First-principles data

| Formula | Symmetry | System | Functional | Remark | Highest zone-center phonon [cm⁻¹] | experimental value |
|---|---|---|---|---|---|---|
| antifluorite Na2Se | Fm-3m | +1% biaxial strain in the (111) plane | GGA-PBEsol | without LO-TO splitting | 175 | - |
| ordered Cd0.5Zn0.5Te | #115 | - | GGA-PBEsol | without LO-TO splitting | 171 | - |
| AgCuTi2 | #156 | - | SevenNet-0 (machine-learned potential) | without LO-TO splitting | 239 | - |
| KLuS2 | R-3m | - | PET-OMAD-S (machine-learned potential) | without LO-TO splitting | 245 | highest zone-centre phonon = 287 cm⁻¹ (single crystal, 300 K, Raman) |
| ordered Ga0.5Al0.5P | #115 | - | PET-OMAD-S (machine-learned potential) | without LO-TO splitting | 426 | - |
| Ag2Si2Sr | #139 | - | PET-OMAD-S (machine-learned potential) | without LO-TO splitting | 410 | - |
| ordered WGe0.5Si1.5 | #99 | - | PET-MAD-S 1.6 (machine-learned potential) | without LO-TO splitting | 442 | - |
| CuInPt2 | #123 | - | GGA-PBEsol | without LO-TO splitting | 198 | - |
| AgS2Sc | #156 | - | SevenNet-0 (machine-learned potential) | without LO-TO splitting | 315 | - |
| ordered Ga0.5Al0.5N | #123 | -1% uniaxial strain along [001] | DFT-LDA | without LO-TO splitting | 701 | - |
| antifluorite lithium selenide | - | -1% biaxial strain in the (111) plane | GGA-PBEsol | without LO-TO splitting | 362 | - |
| TaNbW2 | P4/mmm | - | r2SCAN meta-GGA | without LO-TO splitting | 240 | - |